Simulation summary

compound & space group & system & functional & remark & result & experimental value \\
\hline
Si2V & - & (0001) surface slab, approximately 8 Å thick, with Ta on the outermost V sites & LDA & - & work function 4.1 eV & - \\
monoclinic CuMgO2 & P21/m, #11 & N substituting for O (site 4 of 4), with 12.5% nitrogen & r2SCAN+D4 & doubtful: a missing or small moment may come from starting with too little spin, or none & computed widest DOS gap near the Fermi level EF 1.239 eV; computed energy gap between occupied and unoccupied states 0.000 eV & - \\
orthorhombic AuGa & Pnma, #62 & - & PBE & - & a-axis lattice constant 6.180 Å; b lattice parameter 3.716 Å; cell length c 6.454 Å; crystal density 11.95 g/cm^3; average distance from each atom to its closest neighbor 2.649 Å; separation of the closest pair of atoms 2.649 Å & a = 6.267, b = 3.421, c = 6.397 Å (diffraction, on the paper's own axes) \\
orthorhombic ordered Cd0.5Zn0.5O & Pmc21, #26 & (010) surface plane, 6.0 Å slab & PBEsol & - & E_vac − E_VBM 6.1 eV & - \\
SnSi2Ge3 & I-4m2 & - & PBEsol & - & a-axis lattice constant 4.050 Å; cell length c 17.25 Å & - \\
trigonal ordered Ta0.75Nb0.25S2 & P-3m1, #164 & 2D slab, 1-layer & optB88-vdW & - & work function 5.5 eV & - \\
tetragonal ordered In0.5Ga0.5Sb & P-4m2, #115 & neutral Ga vacancy (site 1 of 2), vs. pure elements, 24 atoms/cell & r2SCAN & doubtful: it includes the strain energy of another functional's geometry & E_form 2.7 eV & - \\
rhombohedral ordered Cs2Na0.5Li0.5GaCl6 & R3m, #160 & - & PBE & - & reciprocal of the direction-averaged inverse hole effective mass 2.099 mₑ; mixing enthalpy with respect to R-3m Cs2LiGaCl6 and R-3m Cs2NaGaCl6 0.056 meV atom⁻¹ & - \\
cubic GeTe & - & (100) surface plane, 18.0 Å slab & PBE+rVV10L & doubtful: it includes the strain energy of another functional's geometry & surface energy σ 0.3 J/m^2 & - \\
Ni3Bi4 & C2/m & (001) surface, 5.5 Å film & PBE & - & density of states within about 0.2 eV of the Fermi energy 0.574 states/eV per atom & - \\
cubic ordered ZnTe0.75S0.25 & P-43m, #215 & - & MACE-MPA-0 (machine-learned potential) & - & mixing enthalpy with respect to F-43m ZnTe and F-43m ZnS 38.25 meV atom⁻¹ & - \\
orthorhombic GeNiPdSi & Pmn21, #31 & (100) surface plane, 6.9 Å slab & PBEsol & - & density of states within about 0.2 eV of the Fermi energy 0.415 states/eV per atom & - \\
Cs2FI & P4/mbm & Te substituting for I, 1 in 8 & PBEsol & - & substitution energy 2.4 eV & - \\
In2SeS & P63mc & sheet, 3 layers & PET-MAD-S 1.6+D3(BJ) (machine-learned potential) & - & cleavage energy Ecl 0.3 J/m^2 & - \\
Si4GeC2Sn & P3m1 & - & PET-MAD-S 1.6 (machine-learned potential) & - & average volume per atom 17 Å^3/atom & - \\
TiPdGe & P-62m & (10-10) surface, 15.4 Å film & PET-OMat-S (machine-learned potential) & - & surface energy σ 1.6 J/m^2 & - \\
moissanite-6H (CSi) & - & neutral C vacancy (site 2 of 3), 48-atom simulation cell & PBE0 & - & computed widest DOS gap near the Fermi level EF 1.072 eV; computed energy gap between occupied and unoccupied states 0.814 eV & undoped CSi (6H, P63mc): band gap 3.03 eV \\
CuPt-ordered In0.5Ga0.5P & - & (11-20) surface plane, 10.0 Å slab & r2SCAN & - & average distance from each atom to its closest neighbor 2.391 Å; film thickness t from the outermost nuclear positions 8.712 Å; separation of the closest pair of atoms 2.319 Å & - \\
CoAg & P-6m2 & - & CHGNet 0.3.0 (machine-learned potential) & - & average volume per atom 15 Å^3/atom & - \\
trigonal MoP3TaW & P3m1, #156 & - & PBE & - & density of states within about 0.4 eV of the Fermi energy 0.422 states/eV per atom & - \\
orthorhombic AgAlLi2N2 & Pmn21, #31 & (100) surface plane, 6.4 Å slab & HSE06@PBE & doubtful: the cells may differ in a second way, such as a distortion that only some of them made, so their differences needn't come from the stated change & computed band gap Eg 2.2 eV & - \\
BiSbTe3 & - & sheet & r2SCAN & - & E_vac − E_VBM 5.3 eV & - \\
trigonal GeSi5 & P3m1, #156 & (11-20) surface plane, film thickness: 3.9 Å, termination: H & PW91 & - & E_vac − E_VBM 5.2 eV & - \\
orthorhombic ZnGeN2 & Pna21 & (010) surface, 6.5 Å film & PET-MAD-S 1.6+D3(BJ) (machine-learned potential) & - & surface energy σ 2.1 J/m^2 & - \\